Simulation summary

r²SCAN run on ThRu2Ge2 (I4/mmm) finished: lowest optical-branch frequency at the BZ center (negative for an imaginary mode) = 87.84 cm^-1
PBEsol run on cubic LiZnAuSn (F-43m, cubic) finished: lowest optical-branch frequency at the BZ center (negative for an imaginary mode) = 94.49 cm^-1
PBEsol run on hexagonal copper aluminum oxide (P6_3/mmc, hexagonal), same cell size and shape as CuGaO2 finished: lowest optical-branch frequency at the BZ center (negative for an imaginary mode) = 83.78 cm^-1, average ε_∞ = 5.435, long-wavelength index of refraction (isotropic average) = 2.331, double refraction (n_e − n_o) = -0.274 [observed: unstrained CuAlO2 (R-3m): electronic permittivity 5.1 (single crystal, in the basal plane, fit to refractive-index dispersion from interference fringes)]
LDA run on beta-lithium aluminide finished: lowest optical-branch frequency at the BZ center (negative for an imaginary mode) = 287.1 cm^-1
MACE-MPA-0 (machine-learned potential) run on monoclinic PtAu2NiSi4 (Pm, monoclinic) finished: lowest optical-branch frequency at the BZ center (negative for an imaginary mode) = 34.42 cm^-1
PBE run on rhombohedral GaBP2 (R3m, rhombohedral), +1.6% biaxial (0001) strain at constant perpendicular cell length finished: lowest optical-branch frequency at the BZ center (negative for an imaginary mode) = 130.4 cm^-1
PET-OMat-S+D3(BJ) (machine-learned potential) run on CuSbCl4 (C2/m) finished: lowest optical-branch frequency at the BZ center (negative for an imaginary mode) = -75.23 cm^-1
PET-OMat-S+D3(BJ) (machine-learned potential) run on tellurium-I, -4.5% uniaxial strain parallel to [1-100] finished: lowest optical-branch frequency at the BZ center (negative for an imaginary mode) = 78.66 cm^-1
SevenNet-l3i5 (machine-learned potential) run on tetragonal cesium superoxide (I4/mmm, tetragonal) finished: lowest optical-branch frequency at the BZ center (negative for an imaginary mode) = 102.9 cm^-1
LDA run on tetragonal PbCaZr2O6 (P4/mmm, tetragonal) finished: lowest optical-branch frequency at the BZ center (negative for an imaginary mode) = -173.6 cm^-1
r²SCAN run on fluorite-type cobalt disilicide (Fm-3m, cubic), (111) biaxial strain, ε = -1% finished: lowest optical-branch frequency at the BZ center (negative for an imaginary mode) = 342.4 cm^-1
MACE-MPA-0 (machine-learned potential) run on cubic CuInIr4O8 (F-43m, cubic) finished: lowest optical-branch frequency at the BZ center (negative for an imaginary mode) = 85.04 cm^-1
SevenNet-0 (machine-learned potential) run on tetragonal Cs2BaV4O12 (P4/mmm, tetragonal) finished: lowest optical-branch frequency at the BZ center (negative for an imaginary mode) = 19.08 cm^-1
r²SCAN run on tetragonal MoWO6 (P4/mmm, tetragonal), (001) biaxial strain, ε = +1% finished: lowest optical-branch frequency at the BZ center (negative for an imaginary mode) = -427.2 cm^-1
LDA run on 4H-Cu (P63/mmc) finished: lowest optical-branch frequency at the BZ center (negative for an imaginary mode) = 88.21 cm^-1
MACE-MPA-0 (machine-learned potential) run on monoclinic Ag6BiSbO8 (P2, monoclinic) finished: lowest optical-branch frequency at the BZ center (negative for an imaginary mode) = -31.95 cm^-1
CHGNet 0.3.0 (machine-learned potential) run on trigonal Ga2AlP3 (P3m1, trigonal), +2% biaxial (0001) strain at constant perpendicular cell length finished: lowest optical-branch frequency at the BZ center (negative for an imaginary mode) = 55.76 cm^-1
PBEsol run on orthorhombic TiTaAl2 (Pmmm, orthorhombic) finished: lowest optical-branch frequency at the BZ center (negative for an imaginary mode) = 91.81 cm^-1
r²SCAN run on cubic tin ditelluride (Fd-3m, cubic) finished: lowest optical-branch frequency at the BZ center (negative for an imaginary mode) = 26.61 cm^-1
LDA run on 1T-platinum disulfide, same cell size and shape as PtSe2 finished: lowest optical-branch frequency at the BZ center (negative for an imaginary mode) = 256.0 cm^-1
PET-OMAD-S (machine-learned potential) run on TlGaS2, sheet, on the lattice of TlGaSe2 finished: lowest optical-branch frequency at the BZ center (negative for an imaginary mode) = 45.80 cm^-1
PET-OMAD-S+D3(BJ) (machine-learned potential) run on rhombohedral ZrRuN2 (R-3m, rhombohedral) finished: lowest optical-branch frequency at the BZ center (negative for an imaginary mode) = 154.8 cm^-1
r²SCAN+rVV10 run on tetragonal tin selenide (P4/nmm, tetragonal) finished: lowest optical-branch frequency at the BZ center (negative for an imaginary mode) = 56.95 cm^-1
PBEsol run on FeTeSe (Pmn21), +1.5% uniaxial strain along [010], other dimensions held finished: lowest optical-branch frequency at the BZ center (negative for an imaginary mode) = 121.1 cm^-1